DFT results

| Formula | Symmetry | System | Theory | Remark | Result | expt. |
|---|---|---|---|---|---|---|
| (001)-oriented B27-titanium monoboride surface | - | 11.3-Å-thick slab | GGA-PBE | doubtful: it includes the strain energy of another functional's geometry | surface formation energy 3.11 J m-2 | - |
| gallium monosulfide | R-3m | sheet, 2L | LDA | - | valence band maximum below the vacuum level 6.08 eV | GaS (P63/mmc): ionisation energy = 6.5 eV (ultraviolet photoemission in ultrahigh vacuum) |
| Y3InN4 | R-3m | neutral indium-site vacancy (V_In), +1.2% biaxial strain in the (0001) plane (cubic {111}), 32-atom supercell | HSE | - | calculated widest gap in the density of states around E_F 1.520 eV; calculated HOMO-LUMO gap 0.000 eV; max. atomic spin moment m_s 0.348 Bohr magnetons | - |
| orthorhombic barium dichloride | - | - | PET-OMat-S+D3(BJ) (machine-learned potential) | - | formation energy from the elements -2.88 eV atom⁻¹ | formation enthalpy = -860 kJ/mol (standard enthalpy, from Born-Haber cycle data) |